Task: estimate the DFT (LDA) result for Zr2CO (R-3m).
Answer: volume 12.2 Å3/atom

Q: What does DFT (LDA) give for GaAl2Sb3 (Immm)?
A: The volume is 22.2 Å3/atom.

Q: What does SevenNet-0 (machine-learned potential) give for LiCuGa2SeS3 (P1)?
A: The volume is 20.4 Å3/atom.

Q: What does WC give for Pd3MgCu2 (P-3m1)?
A: The volume is 14.1 Å3/atom.

Task: estimate the DFT-PBEsol result for ZrSi2CGe2 (Imm2).
Answer: volume 18.5 Å3/atom

Task: estimate the N12 result for beta-SnTe.
Answer: volume 31.4 Å3/atom
Measurements on it find a volume of 31.11 Å³/atom (diffraction).

Q: What does BEEF-vdW give for LiGaCl4 (I-4) (remark: doubtful: it relaxed to a cell whose proportions differ from the given one's by over 8%)?
A: The volume is 28.1 Å3/atom.

Task: estimate the DFT-PBEsol result for TlPS2TeSe (P1).
Answer: volume 28.0 Å3/atom

Q: What does hybrid DFT (HSE06) give for Sc2PbGe (Pm)?
A: The volume is 22.1 Å3/atom.

Q: What does AM05 give for CdSe (P3121)?
A: The volume is 25.3 Å3/atom.
As measured, CdSe (P63mc) has a volume of 28.05 Å³/atom (diffraction).

Task: estimate the WC result for BaHBrCl (Pm) (+1% biaxial strain in the (001) plane).
Answer: volume 25.7 Å3/atom

Q: What does DFT-PBEsol give for Ni3S (Cmcm) (+1.5% biaxial strain in the (001) plane)?
A: The volume is 11.2 Å3/atom.

Task: estimate the r2SCAN+D3(BJ) result for ScSbSe3 (P21/m).
Answer: volume 26.2 Å3/atom

Q: What does DFT-PBEsol give for Fe6Ga3Al2V (Immm)?
A: The volume is 11.4 Å3/atom.

Task: estimate the DFT (r2SCAN) result for Ca3ZnN2O (P4/mmm).
Answer: volume 15.4 Å3/atom

Q: What does PET-OMat-S (machine-learned potential) give for TiCoAgCu (P4mm) (at 6 GPa)?
A: The volume is 13.6 Å3/atom.

Task: estimate the MACE-MPA-0 (machine-learned potential) result for YAuOSe (P4/nmm).
Answer: volume 19.0 Å3/atom

Q: What does r2SCAN+SOC give for SrYIn4 (I-4m2)?
A: The volume is 29.5 Å3/atom.

Task: estimate the DFT-PBEsol result for Hf2GaC (R-3m) (+1.5% uniaxial strain along [11-20]).
Answer: volume 16.0 Å3/atom

Task: estimate the HSE12 result for MgHgS2 (P3m1).
Answer: volume 24.2 Å3/atom

Task: estimate the DFT (LDA) result for Sn3MgO4 (Amm2).
Answer: volume 16.7 Å3/atom

Q: What does hybrid DFT (HSE06) give for GaAlB2N4 (Pm) (+3% biaxial strain in the (010) plane)?
A: The volume is 8.5 Å3/atom.

Q: What does OFR2 give for TiNbZn2 (P4/mmm) (-2% uniaxial strain along [100])?
A: The volume is 15.1 Å3/atom.

Q: What does MACE-MPA-0 (machine-learned potential) give for Pb3SnSe4 (P4/mmm)?
A: The volume is 29.6 Å3/atom.